| Formula | Symmetry | System | Functional | Remark | Result | measured |
|---|---|---|---|---|---|---|
| (11-20)-oriented BGe2V surface | No. 156 | 3.6 Å thick | PBEsol | - | γ_surf 0.9 J/m2 | - |
| alpha-Ga2O3 | - | - | MACE-MPA-0+D3(BJ) (machine-learned potential) | - | volume 10 Å3/atom | Ga2O3 (C2/m): volume = 10.44 Å³/atom (273 K, diffraction) |
| S2Zr | - | ultrathin sheet | PBEsol | - | length of lattice vector a 3.633 Å; average nearest-neighbor distance 2.550 Å; thickness between the outermost atoms 2.900 Å; average bond length from S to its 3 closest atoms 2.550 Å | - |
| (11-20)-oriented BaHSiTl surface | No. 156 | 4.5 Å thick | LDA | - | E_vac − E_VBM 3.8 eV | - |
| VSnS3Se | P21/m | - | HSE06 | - | highest spin moment of any atom 1.413 μ_B | - |
| Mo3NbO8 | - | ultrathin sheet | PBEsol | doubtful: the cell and its end members may not have kept one structure | enthalpy of mixing from the two-dimensional end members MoO2 and NbO2 of the same structure type -14.15 meV atom⁻¹ | - |
| GeI2Y2 | No. 166 | ultrathin sheet, 2-layer slab | r2SCAN+rVV10 | - | cleavage energy 0.2 J/m2 | - |
| HfSSe | P3m1 | sheet, 2 layers | PBE+D3(BJ) | - | E_vac − E_VBM 5.7 eV | - |
| Al2CO | P-6m2 | (11-20) surface, 5.2 Å film | HSEsol | - | calculated band-gap energy 2.7 eV | - |
| CHf | No. 194 | aluminum substitutional on hafnium, substitution level 1/16 | LDA | - | electronic DOS in a window of about ±0.4 eV centered on the Fermi energy 0.133 states/eV per atom | - |
| ilmenite NiO3Ti | - | indium substitutional on nickel, substitution level 1/8 | PBEsol | not the ground state | net spin magnetization integrated over the cell 13 μ_B; highest spin moment of any atom 1.430 μ_B | - |
| CoCu2 | I4/mmm | (110) surface, 8.7 Å film | MACE-MPA-0 (machine-learned potential) | - | γ_surf 1.6 J/m2 | - |
| (001)-oriented alpha-F2Pb surface | No. 62 | 11.5 Å thick | PBE | - | calculated minimum direct band gap 4.570 eV | bulk F2Pb (CaF2 type, Fm-3m): band gap = 5.0 eV (approximate) |
| Na2O4TaZn | No. 187 | neutral tantalum vacancy defect, 32-atom simulation cell | PBEsol | - | electronic DOS in a window of about ±0.4 eV centered on the Fermi energy 0.176 states/eV per atom | - |
| (110)-oriented CoMo2Ni surface | No. 47 | 8.6 Å thick | PBEsol | - | vacuum work function 5.0 eV | - |
| (10-10)-oriented LaNaTe2 surface | No. 166 | 5.3 Å thick | HSE06@PBE | - | E_vac − E_VBM 4.9 eV | - |
| (11-20)-oriented AsB3BiSb surface | No. 156 | 3.7 Å thick | PET-OMat-S (machine-learned potential) | - | γ_surf 0.7 J/m2 | - |
| (110)-oriented B1 PbS surface | - | 10.6 Å thick | WC | doubtful: it includes the strain energy of another functional's geometry | γ_surf 0.7 J/m2 | - |
| CdAl2HfO6 | P-3m1 | - | HSE06@PBE | - | calculated minimum direct band gap 3.412 eV | - |
| PSn | - | (100)-oriented film, approximately 12 Å thick, with Ge on the outermost Sn sites | rev-vdW-DF2 | - | vacuum work function 5.3 eV | - |
| Si2W | - | (001)-oriented film, approximately 8 Å thick, with As on the outermost Si sites | PBEsol | - | electronic DOS in a window of about ±0.2 eV centered on the Fermi energy 0.725 states/eV per atom | - |
| ordered PtGe0.5Si0.5 | - | (010)-oriented film, slab thickness of about 12 Å, surface indexed in the ordered cell | PBEsol | - | vacuum work function 4.8 eV | - |
| CoCuNi | No. 156 | - | PBEsol | - | magnetic moment 0.7 μB/atom | - |
| (001)-oriented MnTe2Zn surface | No. 58 | 6.3 Å thick | LDA | - | vacuum work function 4.8 eV | - |